1. CdP4 (P21/c), on the r2SCAN structure: HSE06 calculated least direct gap 1.21 eV [expt.: band gap 1.0 eV (monoclinic)]
2. wurtzite-stannite CdLi2GeS4: r²SCAN+rVV10 calculated least direct gap 2.84 eV [expt.: optical gap 3.1 eV (at an unstated temperature, by diffuse reflectance)]